Calculated properties

At the r2SCAN0 level, BiCuOSe (P4/nmm) shows an average volume per atom of 17.1 Å^3/atom.

Experimentally, Bi4Si3O12 (I-43d) has a volume of 14.28 Å³/atom (diffraction). According to PBE0, eulytite (Bi4Si3O12) has an average volume per atom of 14.6 Å^3/atom.

Experiment gives CsCuZrS3 (Cmcm) a = 3.781 Å (single crystal, 293 K, single-crystal X-ray diffraction, on the paper's own axes). According to vdW-DF-cx, orthorhombic CsCuZrS3 (Cmcm) has a length of lattice vector a of 3.744 angstrom, a lattice constant b of 15.211 angstrom and a c of 9.747 angstrom.

As measured, BaTiO3 (Pm-3m) has a C44 of 108 GPa (cubic, single crystal, paraelectric phase). According to B3LYP, cubic BaTiO3 has a C33 of 293 GPa, a C44 of 132 GPa and a C66 of 132 GPa.

According to PET-OMATPES (a learned potential that was trained on r2SCAN), at its own relaxed structure and not DFT's, B2 RhAl has an average volume per atom of 13.2 Å^3/atom.

Experiment gives FeS2 (Pa-3) a volume of 13.25 Å³/atom (diffraction). At the optB86b-vdW level, pyrite FeS2 (Pa-3) shows an average volume per atom of 13.0 Å^3/atom.

Experimentally, AgAlS2 (I-42d) has a band gap of 3.13 eV (single crystal, room-temperature gap). At the PBE0 level, chalcopyrite AgAlS2 (I-42d) (structure relaxed at the r²SCAN level) shows a computed min. direct gap of 3.85 eV.

Experiment gives AgSbO3 (Fd-3m) a = 10.27 Å (powder X-ray diffraction). According to BEEF-vdW, cubic pyrochlore AgSbO3 has a length of lattice vector a of 10.484 angstrom.

Experimentally, NbIr (P4/mmm) has a bulk modulus of 301 GPa (CuAu type). According to OFR2, CuAu-type NbIr has a K0 of 279 GPa.

In experiments on Cu3SbSe4 (I-42m), the shear modulus is 19 GPa (298 K), the Young's modulus is 53 GPa (298 K) and the Poisson's ratio is 0.3 (polycrystal, 96.6% dense, 295 K, from measured sound velocities). According to OFR2, famatinite-type Cu3SbSe4 has an isotropic modulus of rigidity of 21.9 GPa, an E (polycrystalline average) of 59.3 GPa, a polycrystalline Poisson's ratio ν of 0.355, a C11 of 88.7 GPa, a C12 of 60.3 GPa and a C13 of 58.2 GPa.

At the optB86b-vdW level, potassium blue bronze (K3Mo10O30) shows a ΔEf of -2.15 eV/atom.

Measurements on KI (Fm-3m) find a volume of 44.09 Å³/atom (diffraction). At the LDA level, B1 KI shows an average volume per atom of 39.6 Å^3/atom.

At the revPBE level, orthorhombic Rh2Si (Pnma) shows a ΔEf of -0.71 eV/atom.

Experimentally, CaCO3 (R-3c) has a formation enthalpy of -1207.6 kJ/mol (298 K). According to revPBE, calcite CaCO3 (R-3c) has a ΔEf of -2.15 eV/atom.

In experiments on Tl2Cu2SnS4 (Ibam), a = 5.379, b = 11.268, c = 13.413 Å (175 K, diffraction, on the paper's own axes). At the HSE06 level, Tl2Cu2SnS4 (Ibam) shows a length of lattice vector a of 5.388 angstrom, a lattice constant b of 11.495 angstrom and a c of 13.635 angstrom.

Measurements on TlTaS3 (Pnma) find an optical gap of 0.78 eV (at an unstated temperature). According to HLE17, orthorhombic TlTaS3 (Pnma) (structure relaxed at the r²SCAN level) has a computed min. direct gap of 0.80 eV.

As measured, FeTiO3 (R-3) has a volume of 10.53 Å³/atom (diffraction). According to HSEsol, ilmenite FeTiO3 (R-3) has an average volume per atom of 10.2 Å^3/atom.

According to PBEsol, GdAl2 (Fd-3m) has an average volume per atom of 20.0 Å^3/atom.

When Nb3Ge (Pm-3n) is measured, the volume is 17.25 Å³/atom (diffraction). According to LDA, A15 Nb3Ge (Pm-3n) has an average volume per atom of 16.3 Å^3/atom.

Experimentally, BiOCl (P4/nmm) has a volume of 18.59 Å³/atom (diffraction). At the rev-vdW-DF2 level, tetragonal BiOCl shows an average volume per atom of 18.9 Å^3/atom.

At the r2SCAN level, CsCl-type RuGa shows an atomization energy per atom of 4.88 eV/atom.

In the lab, GaN (P63mc) shows a bulk modulus of 193 GPa (hexagonal, isotropic Voigt average from measured single-crystal stiffnesses). According to PBE, wurtzite GaN (P63mc) has a K0 of 173 GPa.

Experiment gives HfMn2 (P63/mmc) a volume of 14.79 Å³/atom (diffraction). At the MACE-MPA-0 (a learned potential that was trained on PBE), at its own relaxed structure and not DFT's level, C14 HfMn2 (P63/mmc) shows an average volume per atom of 14.2 Å^3/atom.

At the r2SCAN+D4 level, gahnite (ZnAl2O4) (remark: the highest of several) shows a wavenumber of the LO mode at the zone centre of 837 cm-1.

Measurements on OsSe2 (Pa-3) find a volume of 17.52 Å³/atom (diffraction). At the rVV10 level, pyrite-type OsSe2 shows an average volume per atom of 18.9 Å^3/atom.

Experimentally, CuGaTe2 (I-42d) has a Young's modulus of 60.4 GPa (chalcopyrite, ultrasound). At the PBEsol level, chalcopyrite CuGaTe2 (I-42d) shows an isotropic modulus of rigidity of 26.8 GPa, an E (polycrystalline average) of 69.4 GPa, a polycrystalline Poisson's ratio ν of 0.295, a C11 of 79.5 GPa, a C12 of 45.1 GPa and a C13 of 44.6 GPa.

In the lab, NbC (Fm-3m) shows a formation enthalpy of -33.2 kcal/mol (298 K). According to HSE06+D3, rock-salt NbC (Fm-3m) has a ΔEf of -0.70 eV/atom.

In experiments on ZrSi (Pnma), the formation enthalpy is -37 kcal/mol (FeB type, 298 K). According to r2SCAN0, alpha-ZrSi (Pnma) has a ΔEf of -1.06 eV/atom.

At the MS2 level, hexagonal W5B21 (P63/m) (remark: in the model cell's axes, which needn't be the real crystal's) shows a C11 of 657 GPa, a C12 of 111 GPa, a C13 of 150 GPa, a C33 of 555 GPa, a C44 of 278 GPa and a C66 of 273 GPa.

Experimentally, Y2Ti2O7 (Fd-3m) has a volume of 11.70 Å³/atom (293 K, diffraction). At the rVV10 level, pyrochlore Y2Ti2O7 (Fd-3m) shows an average volume per atom of 12.0 Å^3/atom.

According to r2SCAN, cubic V3Si has an atomization energy per atom of 5.18 eV/atom.

According to an optimally tuned hybrid, hexagonal TbInO3 (P63cm) (structure relaxed at the r²SCAN level) (remark: 4f levels left out) has a computed min. direct gap of 4.49 eV.